DFT results

chalcopyrite AgInSe2 [I-42d]; r2SCAN+rVV10; calculated density 5.72 g/cc; formation energy with respect to competing phases -18 meV per atom; E_coh per atom 3.30 eV atom⁻¹; vs expt.: density 5.81 g/cm³ (chalcopyrite, X-ray), cohesive energy 3.122 eV per atom (heat of atomization)
barium disilicate (BaSi2O5) [Cmc21, #36]; DFT-PBE; V/N 18 Å³ per atom; vs expt.: BaSi2O5 (Pnma): volume 15.05 Å³/atom (diffraction)
lutetium nickel antimonide (Lu2NiSb4) [P-4m2, #115]; DFT (r2SCAN); calculated density 8.89 g/cc; formation energy with respect to competing phases 59 meV per atom; E_coh per atom 4.07 eV atom⁻¹; Fermi-level density of states 0.41 per eV per atom
cobalt iron fluoride (CoFeF6) [P21/c, #14]; DFT-PBE; V/N 14 Å³ per atom
lithium beryllium antimonide (LiBeSb) [P63mc, #186]; DFT (r2SCAN); V/N 17 Å³ per atom; vs expt.: volume 16.78 Å³/atom (diffraction)
Hg2Pd3VS6 [P-3m1]; DFT (r2SCAN); largest atom-resolved magnetic moment 1.69 Bohr magnetons; magnetisation μ0M 0.00 T; absolute spin polarisation at the Fermi level 0.0 %; energy change from FM to the most stable non-FM ordering -17 meV per magnetic atom
U2CuAsN2 [P63/mmc, #194]; DFT (r2SCAN) (remark: the magnetic order is undecided); largest atom-resolved magnetic moment 1.60 Bohr magnetons; magnetisation μ0M 0.47 T; absolute spin polarisation at the Fermi level 87 %; energy change from FM to the most stable non-FM ordering 3 meV per magnetic atom
CoAg8O [P4/nmm]; DFT (r2SCAN); largest atom-resolved magnetic moment 2.38 Bohr magnetons; magnetisation μ0M 0.20 T; absolute spin polarisation at the Fermi level 5 %
Pt3BrCl5 [P21]; r2SCAN+rVV10; ΔEf -0.5 eV atom⁻¹
sodium cobalt oxide (Na4CoO4) [P21/c, #14]; DFT (r2SCAN); largest atom-resolved magnetic moment 2.94 Bohr magnetons; magnetisation μ0M 0.00 T; energy change from FM to the most stable non-FM ordering -13 meV per magnetic atom
CaLa2Au3Pb3 intermetallic [Imm2, #44]; DFT (r2SCAN); ΔEf -0.8 eV atom⁻¹
ferric oxide (Fe2O3) [P-1, #2]; the learned potential PET-OMATPES, at its own relaxed structure and not DFT's; mean atomic volume of the MLFF-optimized structure 10.91 Å³ per atom; ML-potential energy of formation for structures optimised with the same potential -1.487 eV atom⁻¹; formation energy with respect to competing phases, with relaxations and energies from the same ML interatomic potential 29 meV per atom; vs expt.: Fe2O3 (R-3c): volume 10.09 Å³/atom (diffraction), formation enthalpy -824.2 kJ/mol
LaMgGa [Imma], no spin; DFT (r2SCAN); ΔEf -0.5 eV atom⁻¹
cubic tetranickel nitride; DFT (r2SCAN); ΔEf 0.1 eV atom⁻¹
KAg3BaS3 [P-6c2]; r2SCAN+rVV10; calculated density 4.74 g/cc; formation energy with respect to competing phases 43 meV per atom; E_coh per atom 3.67 eV atom⁻¹
sodium lithium fluoride (NaLi5F6) [P-3m1, #164]; hybrid DFT (HSE06); computed band-gap energy 10.0 eV